Calculated properties

* F7FeSr2 [P2_1/c]: r2SCAN+U gap slope with pressure 11.6 meV/GPa, theoretical gap slope with log volume -0.92 eV, theoretical least direct gap slope with log volume -0.92 eV, log moment slope with log volume 0.01, hydrostatic bulk modulus 79.1 GPa
* La7O7Se5V [Cmcm]: r2SCAN gap slope with pressure -9.1 meV/GPa, theoretical gap slope with log volume 0.69 eV, theoretical least direct gap slope with log volume 0.85 eV, log moment slope with log volume 0.20, hydrostatic bulk modulus 75.8 GPa
* CuC8H16S4Br [I4]: r2SCAN+rVV10 gap slope with pressure 11.8 meV/GPa, theoretical gap slope with log volume -0.19 eV, theoretical least direct gap slope with log volume -0.35 eV, hydrostatic bulk modulus 16.3 GPa
* cubic CsI3Sn: r2SCAN+rVV10 gap slope with pressure -264 meV/GPa, theoretical gap slope with log volume 5.08 eV, theoretical least direct gap slope with log volume 5.08 eV, hydrostatic bulk modulus 19.3 GPa
* F4FeRb2 [I4/mmm]: r2SCAN+U gap slope with pressure 45.5 meV/GPa, theoretical gap slope with log volume -1.97 eV, theoretical least direct gap slope with log volume -1.95 eV, log moment slope with log volume 0.03, hydrostatic bulk modulus 43.2 GPa
* Ba2HfS3Se [Immm]: r2SCAN+rVV10 gap slope with pressure -22.2 meV/GPa, theoretical gap slope with log volume 1.35 eV, theoretical least direct gap slope with log volume 2.45 eV, hydrostatic bulk modulus 60.7 GPa
* MgO [R-3m]: r2SCAN gap slope with pressure 54.4 meV/GPa, theoretical gap slope with log volume -8.94 eV, theoretical least direct gap slope with log volume -8.95 eV, hydrostatic bulk modulus 164 GPa; vs experiment: MgO (periclase, Fm-3m): bulk modulus = 160 GPa (single crystal, 298 K, adiabatic)
* As2S3 [Pnma]: r2SCAN+rVV10 gap slope with pressure -11.8 meV/GPa, theoretical gap slope with log volume 0.26 eV, theoretical least direct gap slope with log volume 0.38 eV, hydrostatic bulk modulus 22.4 GPa; vs experiment: As2S3 (P21/c): pressure slope of the gap = -140 meV/GPa (from the optical gap); As2S3 (amorphous): bulk modulus = 13 GPa